Calculated properties

Experiment gives RbPSe6 (Pca21) a = 11.776, b = 6.858, c = 11.46 Å (293 K, diffraction, on the paper's own axes). Within revPBE+D3, RbPSe<sub>6</sub> (Pca2<sub>1</sub>, no. 29) is found to have a cell parameter a of 11.707 angstrom, a b-axis lattice constant of 6.706 angstrom and a lattice constant c of 11.082 angstrom.

Measurements on Ho (P63/mmc) find a C33 of 79.6 GPa (hexagonal, single crystal, 298 K) and a C44 of 25.9 GPa (295 K, measured values compiled by Hearmon). Within r2SCAN+D4, hcp Ho (P63/mmc) is found to have a second-order elastic constant C<sub>33</sub> of 88.8 GPa, a second-order elastic constant C<sub>44</sub> of 29.7 GPa and a second-order elastic constant C<sub>66</sub> of 29.0 GPa.

In experiments on PdGe (Pnma), a = 5.782, b = 3.481, c = 6.259 Å (diffraction, on the paper's own axes). MnP-type palladium monogermanide was studied in vdW-DF3-opt2, where its cell parameter a equals 5.803 angstrom, its b-axis lattice constant equals 3.574 angstrom and its lattice constant c equals 6.265 angstrom.

When YVO4 (I41/amd) is measured, the refractive index is 2.1 (tetragonal, single crystal, average index) and the size of the birefringence is 0.2268 (single crystal, at 589 nm, positive uniaxial). YVO<sub>4</sub> (yttrium orthovanadate) (I4<sub>1</sub>/amd, no. 141) was studied in B3LYP (remark: of the electrons alone, at long wavelengths), where its RI equals 1.93 and its linear birefringence equals 0.178.

Within AM05, δ-cesium tin iodide is found to have a formation energy per atom of -0.93 eV atom⁻¹.

Experiment gives ZrMo2 (Fd-3m) a bulk modulus of 200.4 GPa (C15, sample with 5% Mo second phase, 0.7% porosity, ultrasonic velocities). Within revPBE, C15 ZrMo2 (Fd-3m) is found to have a bulk modulus B of 183 GPa.

Within LDA, tetragonal cadmium diphosphide is found to have a static dielectric constant ε<sub>0</sub> of 11.7.

geikielite (magnesium titanate) was studied in rev-vdW-DF2, where its second-order elastic constant C<sub>33</sub> equals 263 GPa, its second-order elastic constant C<sub>44</sub> equals 79.6 GPa and its second-order elastic constant C<sub>66</sub> equals 93.8 GPa.

Within r2SCAN0, half-Heusler titanium cobalt antimonide (F-43m, no. 216) is found to have a cell volume per atom of 17.5 Å³/atom.

Experimentally, Mg(OH)2 (P-3m1) has a C33 of 46.3 GPa (brucite, trigonal, single crystal, 300 K, Brillouin scattering) and a C44 of 21.7 GPa (brucite, trigonal, single crystal, 300 K, Brillouin scattering). brucite magnesium hydroxide was studied in HSE06+D3, where its second-order elastic constant C<sub>33</sub> equals 81.1 GPa, its second-order elastic constant C<sub>44</sub> equals 32.1 GPa and its second-order elastic constant C<sub>66</sub> equals 64.1 GPa.

matlockite-type barium fluorochloride was studied in revPBE+D3, where its longitudinal elastic wave velocity equals 3.83 km s⁻¹, its S-wave velocity V<sub>S</sub> equals 2.04 km s⁻¹ and its Debye temperature θ<sub>D</sub> equals 236 K.

Measurements on Cs4PbBr6 (R-3c) find a volume of 42.74 Å³/atom (293 K, diffraction). Within SCAN, rhombohedral tetracesium lead hexabromide is found to have a cell volume per atom of 43.0 Å³/atom.

As measured, FeV2O4 (Fd-3m) has a = 8.47 Å (spinel). Within rVV10, FeV<sub>2</sub>O<sub>4</sub> (Fd-3m, no. 227) is found to have a cell parameter a of 8.447 angstrom.

Within HSE06, rock-salt ytterbium monosulfide is found to have an aggregate shear modulus of 44.8 GPa, an effective isotropic Young modulus Y of 107 GPa, a polycrystalline Poisson's ratio ν of 0.192, a second-order elastic constant C<sub>11</sub> of 140 GPa, a second-order elastic constant C<sub>12</sub> of 16.5 GPa and a second-order elastic constant C<sub>13</sub> of 16.5 GPa.

bixbyite indium oxide (Ia-3, no. 206) was studied in MS2, where its second-order elastic constant C<sub>33</sub> equals 242 GPa, its second-order elastic constant C<sub>44</sub> equals 60.5 GPa and its second-order elastic constant C<sub>66</sub> equals 60.5 GPa.

SrCd<sub>2</sub>Sb<sub>2</sub> (P-3m1, no. 164) was studied in SCAN, where its formation energy per atom equals -0.58 eV atom⁻¹.

MAX-phase V<sub>2</sub>GeC was studied in vdW-DF3-opt2, where its second-order elastic constant C<sub>33</sub> equals 287 GPa, its second-order elastic constant C<sub>44</sub> equals 155 GPa and its second-order elastic constant C<sub>66</sub> equals 84.7 GPa.

When Cu2ZnSiS4 (Pmn21) is measured, the band gap is 3.04 eV (orthorhombic, wurtzite-derived). wurtz-stannite copper zinc silicon sulfide was studied in revTPSS, where its calculated VBM–CBM gap equals 1.45 eV.

beta-dimolybdenum nitride was studied in rev-vdW-DF2, where its Mo spin moment equals 0.00 μB.

Within BEEF-vdW, Rb<sub>3</sub>Sb<sub>2</sub>Br<sub>9</sub> (P-3m1, no. 164) is found to have a formation energy per atom of -1.20 eV atom⁻¹.

Experimentally, Ba2YGaTe5 (Cmc21) has a band gap of 1.08 eV (powder, diffuse reflectance). Ba<sub>2</sub>YGaTe<sub>5</sub> (Cmc2<sub>1</sub>, no. 36) was studied in HSE06, where its calculated VBM–CBM gap equals 1.16 eV.

spinel zinc chromite was studied in r2SCAN+rVV10 (remark: the highest polar mode's), where its zone-centre transverse optical phonon frequency equals 617 cm^-1.

In experiments on Na2ZnGe2S6 (Cc), the band gap is 3.25 eV. Within vdW-DF2, Na<sub>2</sub>ZnGe<sub>2</sub>S<sub>6</sub> (Cc, no. 9) is found to have a calculated VBM–CBM gap of 1.71 eV.

When CaS (Fm-3m) is measured, the zone-centre TO phonon is 229 cm⁻¹. Within BLYP, oldhamite (calcium sulfide) is found to have a zone-centre transverse optical phonon frequency of 199 cm^-1.